With GGA-PBE, we obtain for Ga4Al4N7As (#6) (pressurized to 3 GPa) a lattice constant a of 5.652 Å, a lattice constant b of 3.223 Å, a lattice constant c of 10.90 Å, a density of 4.750 g/cm³, a mean distance to the nearest neighbour of 1.949 Å and a shortest distance from As to its first shell of neighbours of 2.257 Å.

Calculations on PbFe2SnO6 (Fm-3m) with PET-OMat-S (machine-learned potential) yield a longitudinal speed of sound in a polycrystal of 5.521 km/s, a transverse speed of sound in a polycrystal of 2.975 km/s and an elastic Debye temperature of 432.2 K.

Calculations on Na2Be3S4 (#187) ((0001)-plane biaxial strain: +1.2%) with HSE06@PBE yield a theoretical smallest direct gap of 3.507 eV.

Calculations on In3BN4 (#156) with HSE06@PBE yield a theoretical band gap of 1.22 eV.

Calculations on ordered Hf0.25Ti0.75Si (#6) (Pm atomic arrangement with 40% mixed pairs) with GGA-PBEsol yield a theoretical band gap of 0.00 eV.

Calculations on ordered Hf0.5Ti0.5N (#12) ((100)-plane biaxial strain: +4.5%) with GGA-PBEsol yield a volume of 11.0 Å³/atom.

When Pd (Fm-3m) is measured, the volume is 14.75 Å³/atom (diffraction). With GGA-PBE, we obtain for face-centered cubic Pd a volume of 15.2 Å³/atom.

When SiC (P63mc) is measured, the static permittivity is 9.7 (6H). Calculations on 6H-SiC (#186) with GGA-PBE yield a static permittivity of 10.5.

Calculations on HgPbF6 (#123) with PBE+D3(BJ) yield a density of states within about 0.2 eV of the Fermi level of 0.131 states/eV per atom.

With PET-MAD-S 1.6 (machine-learned potential), we obtain for Ru7Pt3 (Amm2) a shear modulus (Hill average) of 127.3 GPa and a Young's modulus (Hill average) of 332.2 GPa.

Calculations on SrPd2As2 (I4/mmm) (at 2 GPa) with GGA-PBE yield a lowest optical phonon at the zone centre (negative if imaginary) of 38.61 cm⁻¹.

Calculations on Co9Pd5 (#156) with r²SCAN (remark: doubtful: it includes the strain energy of another functional's geometry) yield an energy of formation of 0.06 eV/atom.